{"compound": "NaCl-type MgTe", "method": "DFT (PBEsol)", "remark": "without LO-TO splitting", "highest phonon wavenumber at q = 0 (without LO–TO splitting) [cm⁻¹]": 158, "experiment": "MgTe (phase not stated): zone-centre TO phonon 235 cm⁻¹ (300 K, Raman spectroscopy)"}
{"compound": "rhombohedral LuSc2AlN4", "space_group": "R3m, rhombohedral", "method": "DFT (PBEsol)", "remark": "without LO-TO splitting", "highest phonon wavenumber at q = 0 (without LO–TO splitting) [cm⁻¹]": 675}
{"compound": "orthorhombic K2NaLiSSe", "space_group": "Pmm2, orthorhombic", "system": "-0.5% biaxial strain parallel to (100)", "method": "r2SCAN meta-GGA", "remark": "without LO-TO splitting", "highest phonon wavenumber at q = 0 (without LO–TO splitting) [cm⁻¹]": 305}
{"compound": "triclinic Li2CdGeSe2S2", "space_group": "P1, triclinic", "method": "DFT (PBEsol)", "remark": "without LO-TO splitting", "highest phonon wavenumber at q = 0 (without LO–TO splitting) [cm⁻¹]": 397}
{"compound": "rhombohedral Rb4MgP2", "space_group": "R-3m, rhombohedral", "system": "lattice parameters set to Rb4CdP2 values", "method": "DFT (PBEsol)", "remark": "without LO-TO splitting", "highest phonon wavenumber at q = 0 (without LO–TO splitting) [cm⁻¹]": 465}
{"compound": "trigonal V2SiMoC4", "space_group": "P3m1, trigonal", "system": "-1.5% biaxial strain parallel to (0001)", "method": "PET-MAD-S 1.6 (machine-learned potential)", "remark": "without LO-TO splitting", "highest phonon wavenumber at q = 0 (without LO–TO splitting) [cm⁻¹]": 794}
{"compound": "monoclinic AlBiSe", "space_group": "P21/m, monoclinic", "method": "rVV10", "remark": "without LO-TO splitting", "highest phonon wavenumber at q = 0 (without LO–TO splitting) [cm⁻¹]": 365}
{"compound": "1T-SiTe2", "space_group": "P-3m1, trigonal", "method": "DFT-LDA", "remark": "without LO-TO splitting", "highest phonon wavenumber at q = 0 (without LO–TO splitting) [cm⁻¹]": 297}
{"compound": "rhombohedral As2Te3", "method": "DFT-LDA", "remark": "without LO-TO splitting", "highest phonon wavenumber at q = 0 (without LO–TO splitting) [cm⁻¹]": 195, "experiment": "highest zone-centre phonon 198.3 cm⁻¹ (powder, 295 K, Raman scattering)"}
{"compound": "monoclinic Al4N3P", "space_group": "Cm, monoclinic", "system": "under +0.75% shear between [010] and [100]", "method": "DFT (PBEsol)", "remark": "without LO-TO splitting", "highest phonon wavenumber at q = 0 (without LO–TO splitting) [cm⁻¹]": 641}
{"compound": "tetragonal MgCdHg2Se4", "space_group": "I-42m, tetragonal", "method": "HSE06 hybrid DFT", "remark": "without LO-TO splitting", "highest phonon wavenumber at q = 0 (without LO–TO splitting) [cm⁻¹]": 270}
{"compound": "AgGaCl3Br", "space_group": "P1", "method": "r2SCAN meta-GGA", "remark": "without LO-TO splitting", "highest phonon wavenumber at q = 0 (without LO–TO splitting) [cm⁻¹]": 360}
{"compound": "CdTlP3O6", "space_group": "R3", "method": "r2SCAN meta-GGA", "remark": "without LO-TO splitting", "highest phonon wavenumber at q = 0 (without LO–TO splitting) [cm⁻¹]": 1086}
{"compound": "CsAlSi", "space_group": "P63/mmc", "method": "PET-OMat-S+D3(BJ) (machine-learned potential)", "remark": "without LO-TO splitting", "highest phonon wavenumber at q = 0 (without LO–TO splitting) [cm⁻¹]": 429}
{"compound": "monoclinic MgCd2ZnSO3", "space_group": "Pm, monoclinic", "system": "-0.8% uniaxial strain parallel to [010]", "method": "HSE12s", "remark": "without LO-TO splitting", "highest phonon wavenumber at q = 0 (without LO–TO splitting) [cm⁻¹]": 545}
{"compound": "Mg2CdZnTe4", "space_group": "P-4m2", "system": "+1% biaxial strain in the (110) plane", "method": "LDA+U", "remark": "without LO-TO splitting", "highest phonon wavenumber at q = 0 (without LO–TO splitting) [cm⁻¹]": 293}
{"compound": "triclinic SrCu2SiS3Se", "space_group": "P1, triclinic", "method": "HSE06 hybrid DFT", "remark": "without LO-TO splitting", "highest phonon wavenumber at q = 0 (without LO–TO splitting) [cm⁻¹]": 521}
{"compound": "monoclinic AgBS2", "space_group": "C2/c, monoclinic", "method": "r2SCAN+D3(BJ)", "remark": "doubtful: it relaxed to a cell whose proportions differ from the given one's by over 8%; without LO-TO splitting", "highest phonon wavenumber at q = 0 (without LO–TO splitting) [cm⁻¹]": 802}
{"compound": "trigonal SnPb3CGe3", "space_group": "P3m1, trigonal", "method": "PET-OMAD-S (machine-learned potential)", "remark": "without LO-TO splitting", "highest phonon wavenumber at q = 0 (without LO–TO splitting) [cm⁻¹]": 429}
{"compound": "rhombohedral In2Al5As4Sb3", "space_group": "R3m, rhombohedral", "method": "r2SCAN meta-GGA", "remark": "without LO-TO splitting", "highest phonon wavenumber at q = 0 (without LO–TO splitting) [cm⁻¹]": 372}
{"compound": "monoclinic WMoAl2", "space_group": "Pm, monoclinic", "method": "MACE-MPA-0 (machine-learned potential)", "remark": "without LO-TO splitting", "highest phonon wavenumber at q = 0 (without LO–TO splitting) [cm⁻¹]": 324}
{"compound": "Zr2Se", "space_group": "P-3m1", "system": "on the lattice of Zr2S", "method": "SevenNet-l3i5 (machine-learned potential)", "remark": "without LO-TO splitting", "highest phonon wavenumber at q = 0 (without LO–TO splitting) [cm⁻¹]": 256}
{"compound": "orthorhombic Ag2SiSe3", "space_group": "Cmc21, orthorhombic", "method": "r2SCAN meta-GGA", "remark": "without LO-TO splitting", "highest phonon wavenumber at q = 0 (without LO–TO splitting) [cm⁻¹]": 450}
{"compound": "trigonal Nb3VP4", "space_group": "P3m1, trigonal", "method": "r2SCAN meta-GGA", "remark": "without LO-TO splitting", "highest phonon wavenumber at q = 0 (without LO–TO splitting) [cm⁻¹]": 407}
{"compound": "orthorhombic InAu2Sb", "space_group": "Pmmm, orthorhombic", "method": "SevenNet-l3i5 (machine-learned potential)", "remark": "without LO-TO splitting", "highest phonon wavenumber at q = 0 (without LO–TO splitting) [cm⁻¹]": 118}
{"compound": "hexagonal SrPt5", "space_group": "P6/mmm, hexagonal", "method": "PET-OMat-S (machine-learned potential)", "remark": "without LO-TO splitting", "highest phonon wavenumber at q = 0 (without LO–TO splitting) [cm⁻¹]": 199}
{"compound": "orthorhombic SrCaSn2O6", "space_group": "Imm2, orthorhombic", "method": "DFT (PBEsol)", "remark": "without LO-TO splitting", "highest phonon wavenumber at q = 0 (without LO–TO splitting) [cm⁻¹]": 723}
{"compound": "orthorhombic CaPtGe", "space_group": "Imm2, orthorhombic", "system": "at a pressure of 1.5 GPa", "method": "DFT (PBEsol)", "remark": "without LO-TO splitting", "highest phonon wavenumber at q = 0 (without LO–TO splitting) [cm⁻¹]": 240}
{"compound": "tetragonal Ca3PN3", "space_group": "P4/mmm, tetragonal", "method": "HSEsol", "remark": "without LO-TO splitting", "highest phonon wavenumber at q = 0 (without LO–TO splitting) [cm⁻¹]": 1144}
{"compound": "orthorhombic GeS2", "space_group": "Fdd2, orthorhombic", "system": "under +3% shear between [001] and [010]", "method": "DFT (PBEsol)", "remark": "without LO-TO splitting", "highest phonon wavenumber at q = 0 (without LO–TO splitting) [cm⁻¹]": 428}
{"compound": "orthorhombic Cs2Rb2NaAg3S4", "space_group": "Fmm2, orthorhombic", "method": "r2SCAN meta-GGA", "remark": "without LO-TO splitting", "highest phonon wavenumber at q = 0 (without LO–TO splitting) [cm⁻¹]": 232}
{"compound": "cubic ZrTe2", "space_group": "Fd-3m, cubic", "system": "lattice parameters set to TiTe2 values", "method": "HSE06 hybrid DFT", "remark": "without LO-TO splitting", "highest phonon wavenumber at q = 0 (without LO–TO splitting) [cm⁻¹]": 235}